Computed values

crystal, space group, theory, result, measured
periclase (magnesium oxide), -, GGA-PBEsol, theoretical energy band gap 4.60 eV, "band gap = 7.8 eV (rock-salt, approximate)"
rock-salt lutetium nitride, -, vdW-DF2, average volume per atom 14.3 Å³/atom, volume = 13.53 Å³/atom (diffraction)
La3CuGeSe7, "P6_3, #173", GGA-PBEsol, theoretical direct band gap 1.18 eV, "band gap = 2.0 eV (hexagonal, approximate value)"
Ba2Cu3O4Cl2, "I4/mmm, #139", PBE+D3, formation energy per atom -1.55 eV atom⁻¹, -